Computed values

Experiment gives BeTe (F-43m) a highest zone-centre phonon of 461 cm⁻¹ (film, Raman scattering).
Q: What does hybrid DFT (HSE06) give for BeTe (beryllium telluride) (F-43m) (remark: without LO-TO splitting)?
A: The maximum zone-center phonon frequency (no LO-TO splitting) is 474 cm-1.

Q: What does MACE-MPA-0 (machine-learned potential) give for intermetallic ReNi5 (Cmmm)?
A: The formation energy per atom is 0.0 eV per atom.

Task: estimate the DFT-PBEsol result for Tl3BiTe4 (I4/mmm).
Answer: minimum optical phonon frequency ω_min at the Γ point (imaginary modes negative) 20.09 cm-1

Task: estimate the PET-OMat-S (machine-learned potential) result for A15 AuNb3 (+3% biaxial strain parallel to (111)).
Answer: minimum optical phonon frequency ω_min at the Γ point (imaginary modes negative) 70.14 cm-1

Task: estimate the DFT-PBEsol result for Ca3Zn2Ga (P4/mmm) (+0.5% biaxial strain in the (100) plane).
Answer: calculated bandgap 0.0 eV

Task: estimate the DFT (r2SCAN) result for Nb2WMoC4 (Cm).
Answer: intrinsic resistivity at 300 K 58 μΩ-cm

Task: estimate the DFT (r2SCAN) result for ordered AlP0.25As0.75 (Pmm2).
Answer: minimum optical phonon frequency ω_min at the Γ point (imaginary modes negative) 93.30 cm-1, mean phonon thermal conductivity κ_ph at a temperature of 300 K 55.61 W/mK and mean phonon thermal conductivity κ_ph at 300 K, excluding phonon-isotope scattering 55.61 W/mK

Task: estimate the r²SCAN-L result for Y2SH4 (R-3m).
Answer: mean atomic volume 12 Å^3/atom